DFT results

BiTeI (space group P3m1, no. 156)
functional: r²SCAN+D3
static ε_r: 25.8

alpha-NbO2 (space group I41/a)
functional: r2SCAN meta-GGA
static ε_r: 30.9
experimental value: static permittivity 17.5 (low-temperature tetragonal, along c, 298 K, IR reflectance oscillator fit)

B2 CsCl
functional: DFT (PBEsol)
static ε_r: 8.4
experimental value: static permittivity 6.95

LiNb₃O₈ (space group P2₁/c, no. 14)
functional: HSE06+D3
static ε_r: 32.8
experimental value: static permittivity 34 (ceramic, at microwave frequency)

chalcopyrite ZnSiAs₂
functional: HSE06+D3
static ε_r: 11.5

monoclinic LaNbO₄
functional: BLYP
static ε_r: 17.6
experimental value: static permittivity 19.3 (powder, microwave dielectric measurement)

zincblende ZnSe (space group F4̄3m, no. 216)
functional: PBE0
static ε_r: 9.1
experimental value: static permittivity 9.1 (clamped)

6H-perovskite Ba₃MgSb₂O₉
functional: B3LYP
static ε_r: 20.8
experimental value: static permittivity 21.5 (ceramic, at 5.1 GHz)

orthorhombic GdFeO₃
functional: HSE06+D3
static ε_r: 25.0

YAlO₃ perovskite
functional: DFT-LDA
static ε_r: 16.2
experimental value: static permittivity 16 (298 K)

CdCl2-type CoCl₂
functional: HSE06+D3
remark: D3 may have made this false
static ε_r: 5.4

bixbyite Sc₂O₃
functional: r²SCAN+rVV10
static ε_r: 15.2
experimental value: static permittivity 14.5

Ca₂ZnSi₂O₇ (space group P4̄2₁m, no. 113)
functional: revPBE
static ε_r: 14.1
experimental value: static permittivity 11 (polycrystal, microwave measurement)

perovskite RbMnF₃
functional: BLYP
static ε_r: 10.9
experimental value: static permittivity 7.1 (single crystal, infrared reflectivity at room temperature)

hessite (Ag₂Te)
functional: BLYP
remark: it relaxed far from the starting structure
static ε_r: 3.4

BaHo₂ZnO₅ (space group Pnma, no. 62)
functional: r²SCANh
static ε_r: 18.0
experimental value: static permittivity 17.2 (ceramic, at 9.8 GHz)

LiZnPO4 (space group Cc)
functional: DFT (PBEsol)
static ε_r: 5.9

CdCl2-type NiI₂ (space group R3̄m, no. 166)
functional: DFT (PBEsol)
static ε_r: 20.3
experimental value: static permittivity 8 (in the basal plane, infrared reflectivity)

YAG (Y₃Al₅O₁₂)
functional: r²SCAN+D4
static ε_r: 10.9
experimental value: static permittivity 10.6 (300 K, whispering-gallery modes)

Ba2GdNbO6 (space group I4/m)
functional: HSE06+D3
static ε_r: 40.0
experimental value: static permittivity 40 (Hakki-Coleman resonator)

HoFeO₃ (space group Pnma, no. 62)
functional: RPBE
static ε_r: 54.5

sphalerite ZnTe
functional: BLYP
static ε_r: 13.8
experimental value: static permittivity 10.1

Ca₃Ga₃TaSi₂O₁₄ (space group P321, no. 150)
functional: PBE0
static ε_r: 26.4
experimental value: static permittivity 16.29 (in the basal plane, 295 K, free)

BaLa₂ZnO₅ (space group I4/mcm, no. 140)
functional: RPBE
static ε_r: 55.3
experimental value: static permittivity 20.3 (polycrystal, microwave dielectric measurement)

defect stannite HgIn₂Te₄
functional: DFT-LDA
static ε_r: 17.1
experimental value: static permittivity 11.06 (defect stannite, single crystal, in the basal plane, 300 K, infrared reflectivity)

BN (space group F-43m)
functional: DFT (PBE)
static ε_r: 7.0
experimental value: static permittivity 7.1 (300 K, infrared reflectivity)

NaBrO₃ (space group P2₁3, no. 198)
functional: PBE+D3
static ε_r: 6.2
experimental value: static permittivity 5.7 (298 K, unclamped, at 1 kHz)

cubic perovskite SrGeO₃
functional: r²SCANh
static ε_r: 19.2
experimental value: static permittivity 100 (perovskite, approximate, powder compact, capacitance at 100 kHz, decompressed high-pressure phase, far-IR reflectivity and capacitance)

scheelite SrWO4 (space group I41/a)
functional: r²SCANh
static ε_r: 8.5
experimental value: static permittivity 8.1 (scheelite, ceramic, at microwave frequency)

kotoite (Mg₃(BO₃)₂)
functional: r2SCAN meta-GGA
static ε_r: 7.1
experimental value: static permittivity 7.2 (ceramic, at 16 GHz)

Bi₂O₂Se (space group I4/mmm, no. 139)
functional: HSE06+D3
static ε_r: 129.0
experimental value: static permittivity 500 (single crystal, in the basal plane, infrared reflectivity fit)

Ba2ZnWO6 (space group Fm-3m)
functional: PBE+U
static ε_r: 42.2
experimental value: static permittivity 28.1 (ceramic, at 8 GHz, sintered at 1340 C)